PET-OMat-S (machine-learned potential) predicts that Mn₃FeCo₄ (Pmmm, no. 47) has a ΔE_f of -0.06 eV per atom. LDA gives Sc3MoN4 (P2/c) (remark: doubtful: it includes the strain energy of another functional's geometry) a ΔE_f of -2.22 eV per atom. PET-OMat-S (machine-learned potential) predicts that WMo3 (P2/m) has a ΔE_f of -0.01 eV per atom. rev-vdW-DF2 predicts that SbGaO₃ (P4mm, no. 99) has a ΔE_f of -1.65 eV per atom. BEEF-vdW gives MgLa₂FeS₆ (R3̄, no. 148) (remark: doubtful: it includes the strain energy of another functional's geometry) a ΔE_f of -1.41 eV per atom. PET-OMAD-S (machine-learned potential) predicts that Ca₂LaNaSe₄ (Cmmm, no. 65) has a ΔE_f of -1.83 eV per atom. HSE06 predicts that SbAl₄BAs₆ (P3m1, no. 156) (remark: doubtful: it includes the strain energy of another functional's geometry) has a ΔE_f of -0.21 eV per atom. r2SCAN predicts that VBr3 (C2/m) (spins ferromagnetic) (remark: doubtful: it includes the strain energy of another functional's geometry) has a ΔE_f of -1.30 eV per atom. As measured, VBr3 (R-3) has a formation enthalpy of -433.5 kJ/mol (298 K). PBEsol predicts that PbHgSe₂ (P4/mmm, no. 123) has a ΔE_f of -0.07 eV per atom. r2SCAN gives Cu₂NiSn (P4/nmm, no. 129) a ΔE_f of -0.01 eV per atom. Experimentally, Cu2NiSn (alloy, Fm-3m) has a formation enthalpy of -56.39 kJ/mol, or -0.1461 eV/atom (298 K, tin solution drop calorimetry). PBEsol gives Pb3CdS4 (Pmm2) a ΔE_f of -0.51 eV per atom. HSE06 predicts that ordered Sn₂BTe₀.₅Se₀.₅ (P6̄m2, no. 187) has a ΔE_f of 0.39 eV per atom. mBEEF gives Al3B5P5As3 (P3m1) a ΔE_f of -0.21 eV per atom. RPA@r2SCAN predicts that MgGa2GeN4 (Pmm2) has a ΔE_f of -0.59 eV per atom. optPBE-vdW predicts that Li₃NbO₄ (C2/m, no. 12) has a ΔE_f of -2.61 eV per atom. PET-OMat-S (machine-learned potential) predicts that ordered Hg₀.₅Cd₀.₅S₀.₅Se₀.₅ (P3m1, no. 156) has a ΔE_f of -0.37 eV per atom. LDA gives V₅Ru₂Fe (I4/mmm, no. 139) (remark: doubtful: it includes the strain energy of another functional's geometry) a ΔE_f of -0.26 eV per atom. HSE06 gives Sc₃Ni₂Al (P4/mmm, no. 123) a ΔE_f of -0.51 eV per atom. MS0 predicts that LaScOS₂ (P4/nmm, no. 129) has a ΔE_f of -2.69 eV per atom. LDA gives Mo₂RhNi (P4/mmm, no. 123) a ΔE_f of -0.08 eV per atom. rev-vdW-DF2 predicts that NiSe₅SF₂ (P1, no. 1) has a ΔE_f of -0.51 eV per atom. vdW-DF-cx predicts that SrMgGa₄ (P6̄m2, no. 187) has a ΔE_f of -0.40 eV per atom. PBEsol gives MnPt₂Ni₄ (C2/m, no. 12) a ΔE_f of -0.06 eV per atom. PBEsol predicts that ordered Ga₀.₅Al₀.₅N (P3m1, no. 156) (P3m1 ordering, 38% unlike pairs) has a ΔE_f of -1.07 eV per atom.